Computed values

Compound  Space group  System  Method  Remark  Result  measured
ordered Mg0.5Zn0.5O  #156  +3% uniaxial deformation along [11-20], cell otherwise fixed  rSCAN  doubtful  reciprocal of the direction-averaged inverse hole effective mass 0.852 m₀  -
C10H4Cl5NO2S  #2  uniaxial strain ∥ [001]: -2%  r2SCAN+D3(BJ)  -  lowest ω_opt(Γ) (< 0 if imaginary) 32.95 cm-1  -
HgO  #154  -  r2SCAN+D4  doubtful  reciprocal of the direction-averaged inverse hole effective mass 1.840 m₀  -
NbPtPb  #189  -  PET-OMAD-S (machine-learned potential)  -  C44 31.55 GPa; Hill-averaged Poisson ratio 0.420; longitudinal sound velocity v_l (polycrystalline) 3.589 km s⁻¹; transverse acoustic velocity v_T in polycrystalline form 1.330 km s⁻¹; elastic Debye temperature θ_D 169.4 K  -
Y4AuAsSe2  #10  uniaxial strain ∥ [010]: +0.8%  SevenNet-l3i5 (machine-learned potential)  -  strain-induced change in total energy 0.238 meV atom⁻¹; uniaxial stress (tension positive) 0.372 GPa  -
Mg7SnO8  R-3m  -  r2SCAN meta-GGA  -  calculated minimum direct band gap 0.919 eV  -
Pt7Ni  Fm-3m  -3% uniaxial strain along [111], other dimensions held  mBEEF  doubtful: the cells may be in different spin or electronic states, so their differences needn't come from the stated change  DOS within ~0.2 eV of E_F 1.194 states/eV per atom; spin polarisation of the electronic states near the Fermi level -12.63 %; maximum local spin moment 1.268 Bohr magnetons  -
Ga4P3Bi  #121  -  r2SCAN meta-GGA  -  calculated minimum direct band gap 0.877 eV  -
Rh6CuNiAl4  #139  -  r2SCAN meta-GGA  -  DOS within ~0.4 eV of E_F 0.505 states/eV per atom; spin polarisation of the electronic states near the Fermi level -22.44 %; maximum local spin moment 1.091 Bohr magnetons  -
C10H8N2S2  P21/c  at 6 GPa  r2SCAN+rVV10  -  volume per atom 8.4 Å^3/atom  C10H8N2S2 (P21/c) at ambient pressure: volume = 10.94 Å³/atom (153 K, diffraction)
Pt3Co7  #38  -  r2SCAN meta-GGA  doubtful: it includes the strain energy of another functional's geometry  formation energy from the elements -0.07 eV atom⁻¹  -
ordered Si2.5Ge1.5C  #8  -  DFT-LDA  -  DOS within ~0.2 eV of E_F 0.067 states/eV per atom  -
calomel (HgCl)  -  -  HSE06+D3  -  unit-cell parameter a 4.572 Å; c-axis length 11.02 Å; crystal density 6.808 g/cc; ⟨d_NN⟩ 2.426 Å  a = 4.478, c = 10.91 Å (calomel, 299 K, X-ray diffraction), density = 7.15 g/cm³ (298 K)
CaIn2PbCl6  #146  -  r2SCAN meta-GGA  -  conduction-band effective mass 1.29 m₀  -
RuCo3  #187  -  DFT-LDA  doubtful: it includes the strain energy of another functional's geometry  formation energy from the elements 0.11 eV atom⁻¹  -
Ta2WVTe8  #156  under biaxial strain of +1.6% in the (0001) plane, other dimensions fixed  r2SCAN+rVV10  doubtful: the cells may be in different spin or electronic states, so their differences needn't come from the stated change  DOS within ~0.4 eV of E_F 0.362 states/eV per atom; spin polarisation of the electronic states near the Fermi level 11.16 %; strain-induced change in total energy 0.333 meV atom⁻¹  -
SrCaFeGeO6  F-43m  -  DFT (PBEsol)  -  net magnetic moment μ 0.36 μB/atom  -
Ag2InAsS4  #39  -  DFT (PBEsol)  doubtful  reciprocal of the direction-averaged inverse hole effective mass 1.095 m₀  -
Ca2V3O8  #12  -  N12  -  DOS within ~0.4 eV of E_F 0.353 states/eV per atom; spin polarisation of the electronic states near the Fermi level 95.26 %; maximum local spin moment 0.964 Bohr magnetons  -
C12H16CdN2S8  #12  +0.8% (010) biaxial strain  r2SCAN+D3(BJ)  -  unit-cell parameter a 16.81 Å; b lattice parameter 7.788 Å; c-axis length 9.417 Å; crystal density 1.739 g/cc; ⟨d_NN⟩ 1.313 Å; d_min(N–first shell) 1.333 Å  -
MoIr  #62  uniaxial strain ∥ [001]: -2%  DFT (PBEsol)  -  volume per atom 14.4 Å^3/atom  unstrained MoIr (Pmma): volume = 14.64 Å³/atom (diffraction)
C3NH5I  -  atomically thin sheet, at the lattice parameters of C3NH5Br  r2SCAN meta-GGA  doubtful  reciprocal of the direction-averaged inverse hole effective mass 2.267 m₀  -
C4Cl3CoO4Pb  #146  at the lattice parameters of C4Cl3CoO4Sn  r2SCAN+D3(BJ)  without LO-TO splitting  highest phonon wavenumber at q = 0 (without LO–TO splitting) 2172 cm-1  -
Cs2PdCdBr6  #139  -  r2SCAN meta-GGA  doubtful: two programs disagree under PBEsol  power reflection coefficient at 589 nm 18.76 %  -